- CdS [P4₂/mnm], -1.2% uniaxial strain along [110]: DFT (r2SCAN) volume per atom 26.5 A^3/atom; vs measured: unstrained CdS (F-43m): volume = 24.81 Å³/atom (diffraction)
- monoclinic Ba₂BiO₆Ta, -2% uniaxial strain along [001]: PET-OMat-S (machine-learned potential) volume per atom 16.1 A^3/atom
- Ga₅InP₆ [R3]: SCAN volume per atom 21.3 A^3/atom
- B₄VZr [P6/mmm], 2 + 2 superlattice: DFT (r2SCAN) volume per atom 9.0 A^3/atom
- AlLiO₄Zn₂ [I-42m]: AM05 volume per atom 11.0 A^3/atom
- ordered Sn₀.₆Si₀.₃Ge₀.₁ [R3m]: PET-OMAD-S (machine-learned potential) volume per atom 28.7 A^3/atom
- ordered In₀.₅Al₀.₂₅Ga₀.₂₅S [I-42m]: hybrid DFT (HSE06) volume per atom 23.0 A^3/atom
- TaTe₄ [P4/mcc], +1.6% uniaxial strain along [001]: optB88-vdW volume per atom 31.5 A^3/atom; vs measured: unstrained TaTe4 (P4cc): volume = 28.89 Å³/atom (diffraction)
- SrCa3Pb6Ga2 [R3m]: DFT-LDA volume per atom 28.1 A^3/atom
- Ta2Ru [P-3m1]: SCAN volume per atom 16.0 A^3/atom
- Cu₂HgSSe₃Ti [Cm]: PET-MAD-S 1.6 (machine-learned potential) volume per atom 22.6 A^3/atom
- CdMg₄O₆Zn [Pm]: DFT (r2SCAN) volume per atom 15.3 A^3/atom
- Ir₂ZnZr [I4/mmm]: BLYP volume per atom 16.5 A^3/atom
- Al₂CaGa₂LiZn₄ [C222]: WC volume per atom 18.1 A^3/atom
- Ag₂MgS₃SeSi [Cm]: DFT (r2SCAN) volume per atom 22.5 A^3/atom
- Cd4S2SeTe [I-4]: Stillinger-Weber (force field) volume per atom 27.6 A^3/atom